Calculated properties

Formula & Space group & System & Theory & Volume [Å³/atom] & experiment \\
\hline
Ba$_3$SrSn$_2$O$_6$ & P-3m1, No. 164 & - & HSE06 & 20.0 & - \\
FePdNi & I4mm, No. 107 & - & r2SCAN & 12.6 & - \\
orthorhombic perovskite YScO$_3$ & - & - & PET-OMAD-S (machine-learned potential) & 12.1 & - \\
MgZnS$_2$ & Pmc2$_1$, No. 26 & ε_[010] = -2.4%, uniaxial & HSE06 & 21.1 & - \\
CaIrO$_3$ & P6$_3$22, No. 182 & - & HSE06 & 13.5 & CaIrO3 (Cmcm): volume = 11.31 Å³/atom (293 K, diffraction) \\
ZrTaW & Imma, No. 74 & - & r2SCAN & 19.3 & - \\
GdAlH$_6$ & R-3m, No. 166 & - & r2SCAN & 8.6 & - \\
A15 Mo$_3$Al & Pm-3n, No. 223 & ε_[111] = -2%, uniaxial & MACE-MPA-0 (machine-learned potential) & 15.2 & - \\
InSb$_3$S$_2$Te$_4$ & Pm, No. 6 & - & r²SCAN+D3(BJ) & 29.9 & - \\
Sn$_7$Pb$_2$Si$_5$ & R3m, No. 160 & - & r2SCAN & 30.2 & - \\
CrPt$_{12}$Zn$_3$ & P4/mmm, No. 123 & biaxial ε$_∥$ = -0.5%, (001) plane & HSE06 & 14.7 & - \\
Mn$_4$NiAl$_5$ & P4/mmm, No. 123 & biaxial ε$_∥$ = -2%, (100) plane & r2SCAN & 12.7 & - \\
Cu$_3$IrIn$_8$ & Pm-3m, No. 221 & - & HISS & 21.0 & - \\
Hf2Sn3S4Se6 & P3m1 & -1.5% biaxial strain in the (0001) plane & rev-vdW-DF2 & 24.1 & - \\
Ag$_2$CdGeS$_3$Te & Pm, No. 6 & - & r2SCAN & 25.1 & - \\
CaGeSe$_2$ & Fd-3m, No. 227 & - & vdW-DF3-opt2 & 24.3 & - \\